We ran r2SCAN on InPdTi [Cmcm, No. 63] and found that its spin polarisation near the Fermi level is -16.05 %, its Drude plasma energy (mean over directions) is 3.213 eV and its resistivity times mean free path, ρλ (mean over directions) is 17.69 10⁻¹⁶ Ω m².
We ran PBEsol on spinel PbFe2O4 (remark: not the ground state) and found that its spin polarisation near the Fermi level is -36.34 %, its shear modulus (Hill average) is 18.13 GPa, its Young's modulus (Hill average) is 52.04 GPa, its elastic constant C11 is 161.0 GPa, its elastic constant C12 is 121.1 GPa and its elastic constant C44 is 17.02 GPa.
When CrTiNa2S4 [P2/m, No. 10] is calculated with r2SCAN, the spin polarisation near the Fermi level is 99.83 % and the largest spin moment on one atom is 3.033 μB.
We ran PBEsol on CoGaF6 [R-3] and found that its spin polarisation near the Fermi level is -100 %, its shear modulus (Hill average) is 39.38 GPa, its Young's modulus (Hill average) is 85.75 GPa, its elastic constant C11 is 74.79 GPa, its elastic constant C12 is -15.48 GPa and its elastic constant C13 is 30.51 GPa.
When CrBaF6 [R-3m, No. 166] is calculated with r2SCAN+rVV10, the spin polarisation near the Fermi level is 100 % and the largest spin moment on one atom is 1.781 μB.
We ran HSE06 on Ni4HgCa [F-43m, No. 216] (remark: doubtful: the run may have ended in a false, metastable or unconverged electronic or spin state) and found that its spin polarisation near the Fermi level is -62.72 % and its largest spin moment on one atom is 0.632 μB.
We ran SCAN+rVV10 on VHf3CN3 [Pmmm, No. 47] and found that its spin polarisation near the Fermi level is 29.74 %.
When 2H-VSe2 [P63/mmc] is calculated with PBEsol, the spin polarisation near the Fermi level is -33.11 % and the largest spin moment on one atom is 1.121 μB.
When IrLi3O4 [Cmmm, No. 65] is calculated with PBEsol (remark: not the ground state; doubtful: two programs disagree under PBEsol), the spin polarisation near the Fermi level is -32.51 %.
We ran LDA on gamma′-Ni3Al [Pm-3m] (+3.6% biaxial strain in the (110) plane) (remark: doubtful: the smearing may have much effect on the result) and found that its spin polarisation near the Fermi level is -19.57 % and its largest spin moment on one atom is 0.135 μB. As measured, unstrained Ni3Al (cubic Cu3Au type (L1_2), Pm-3m) has an ordered moment of 0.075 μB (for Ni, magnetisation).
We ran rVV10 on Re3Se4Te2 [P-3m1] (remark: doubtful) and found that its spin polarisation near the Fermi level is 63.67 % and its largest spin moment on one atom is 0.764 μB.
We ran PBEsol on VTl2F6 [Fm-3m, No. 225] (+1.6% [111] uniaxial strain, lateral dimensions fixed) and found that its spin polarisation near the Fermi level is 100 %, its largest spin moment on one atom is 0.832 μB, its energy relative to the unstrained cell is 0.419 meV/atom and its uniaxial stress, positive in tension is 0.446 GPa.
When TiAlH6 [R-3] (on the lattice of CrAlH6) is calculated with r2SCAN, the spin polarisation near the Fermi level is 100 % and the largest spin moment on one atom is 0.643 μB.
We ran SCAN on RhCu3 [Pmmm] (on the lattice of AuCu3) and found that its spin polarisation near the Fermi level is -37.55 % and its largest spin moment on one atom is 0.656 μB.
When RuCo3Mo4W2 [Amm2, No. 38] is calculated with PBEsol (remark: doubtful), the spin polarisation near the Fermi level is -10.70 % and the highest zone-centre vibration of the computed cell is 252.7 cm⁻¹.
When Cu3Ni [C2/m, No. 12] is calculated with r2SCAN (remark: doubtful), the spin polarisation near the Fermi level is -29.84 %.
When Ta2NbVS8 [Pmm2] is calculated with r2SCAN+rVV10 (remark: doubtful), the spin polarisation near the Fermi level is -33.82 %.
We ran LAK on Ti3Rh [Fm-3m] (remark: not the ground state) and found that its spin polarisation near the Fermi level is -52.93 % and its largest spin moment on one atom is 1.395 μB.
We ran PBEsol on TmLa2O4I [P4/mmm] and found that its spin polarisation near the Fermi level is -99.99 % and its largest spin moment on one atom is 1.807 μB.
We ran PBEsol on V6PdSb [Pm-3] and found that its spin polarisation near the Fermi level is -1.49 %, its shear modulus (Hill average) is 52.31 GPa, its Young's modulus (Hill average) is 144.1 GPa, its elastic constant C11 is 311.3 GPa, its elastic constant C12 is 137.7 GPa and its elastic constant C44 is 36.80 GPa.
When AuCuBa2O4 [P4/mmm, No. 123] is calculated with r2SCAN, the spin polarisation near the Fermi level is -60.20 % and the largest spin moment on one atom is 0.177 μB.
When AuCoSr2P2 [P-6m2, No. 187] is calculated with WC (remark: doubtful), the spin polarisation near the Fermi level is -58.79 % and the largest spin moment on one atom is 0.989 μB.
We ran TM on AlNbMn [P6_3/mmc, No. 194] (in the unit cell of TiNbAl) and found that its spin polarisation near the Fermi level is -2.61 % and its largest spin moment on one atom is 3.121 μB.
When BiFeV [P6_3/mmc, No. 194] is calculated with r2SCAN (remark: doubtful), the spin polarisation near the Fermi level is -5.38 % and the largest spin moment on one atom is 2.506 μB.
We ran PBEsol on Pt8Co [I4/mmm, No. 139] and found that its spin polarisation near the Fermi level is -33.01 %, its shear modulus (Hill average) is 95.50 GPa, its Young's modulus (Hill average) is 257.2 GPa, its elastic constant C11 is 418.1 GPa, its elastic constant C12 is 185.5 GPa and its elastic constant C13 is 234.0 GPa.
We ran HSE06 on Sn2Cu2Eu [C2/m, No. 12] (in the unit cell of CaCu2Sn2) and found that its spin polarisation near the Fermi level is -0.59 % and its largest spin moment on one atom is 6.960 μB.
When MoZrS3Te [P3m1, No. 156] is calculated with r2SCAN+D3(BJ), the spin polarisation near the Fermi level is 46.35 %.
When Ga2NiRh3 [P-3m1, No. 164] is calculated with PBEsol (remark: doubtful: two programs disagree under PBEsol), the spin polarisation near the Fermi level is -22.15 %.
We ran rSCAN on VF3 (vanadium trifluoride) [Pm-3m, No. 221] and found that its spin polarisation near the Fermi level is 100 % and its largest spin moment on one atom is 1.849 μB.
When Al2NiPtCo2 [P-4m2, No. 115] is calculated with HSE06 (remark: doubtful), the spin polarisation near the Fermi level is -17.90 % and the largest spin moment on one atom is 1.832 μB.
We ran r2SCAN-L on AgNi7 [Fm-3m, No. 225] (in the unit cell of Pd7Ag) and found that its spin polarisation near the Fermi level is -81.49 % and its largest spin moment on one atom is 0.855 μB.
We ran r2SCAN on RhNbSb [F-43m, No. 216] and found that its spin polarisation near the Fermi level is 58.96 % and its largest spin moment on one atom is 0.761 μB.